First-principles data

orthorhombic MnLiO2 (ε_biax = +0.5% in the (010) plane) was studied in DFT (r2SCAN), where its lattice constant a equals 2.812 Å, its lattice constant b equals 4.534 Å, its lattice constant c equals 5.738 Å, its density equals 4.261 g/cm³, its mean distance to the nearest neighbour equals 1.951 Å and its shortest distance from O to its first shell of neighbours equals 1.904 Å. When MnLiO2 (Pmmn) is measured, a = 2.806, b = 4.575, c = 5.751 Å (powder, Rietveld refinement, on the paper's own axes). When unstrained MnLiO2 (orthorhombic, Pmmn) is measured, the density is 4.2 g/cm³.
TaGaBa2O6 in P4/mmm was studied in DFT (PBEsol), where its bulk modulus equals 163 GPa.
A 2D slab of Ge was studied in DFT (PBEsol), where its work function equals 4.8 eV.
Ru4NbTaTi2 in P4/mmm was studied in DFT (PBE) (remark: doubtful), where its density of states within about 0.2 eV of the Fermi level equals 0.822 states/eV per atom.
InAuAgPd3 in P3m1 was studied in MACE-MPA-0 (machine-learned potential), where its volume equals 17 Å³/atom.
Within GFN1-xTB (tight binding), B1 AgBr (remark: without LO-TO splitting) is found to have a highest zone-center phonon of 65 cm-1. Experiment gives it a highest zone-centre phonon of 85 cm⁻¹ (25 K, far-infrared reflection).
Within HSE06@PBE, GaN (ε_biax = +3% in the (0001) plane) is found to have a calculated smallest direct gap of 2.477 eV. In experiments on unstrained GaN (hexagonal, P63mc), the band gap is 3.5 eV (0 K).
GaP was studied in MACE-MPA-0+D3(BJ) (machine-learned potential), where its bulk modulus equals 83 GPa. In experiments on GaP (F-43m), the bulk modulus is 88.7 GPa (zincblende).
ordered CdSe0.5Te0.5 in P3m1 was studied in DFT (PBEsol), where its formation energy equals -0.5 eV/atom.
Cd6Mo in Fm-3m was studied in MACE-MPA-0 (machine-learned potential), where its lowest optical phonon at the zone centre (negative if imaginary) equals 43.92 cm⁻¹.
Within MACE-MPA-0 (machine-learned potential), CuNi2 in I4/mmm (ε_biax = +2% in the (001) plane) is found to have an energy relative to the unstrained cell of 5.043 meV/atom and a mean in-plane stress, positive in tension of 3.392 GPa.
Within DFT (PBEsol), RuIn in Pm-3m is found to have an elastic constant C44 of 114.3 GPa, a Poisson's ratio (Hill average) of 0.310, a longitudinal speed of sound in a polycrystal of 5.141 km/s, a transverse speed of sound in a polycrystal of 2.699 km/s and an elastic Debye temperature of 355.1 K.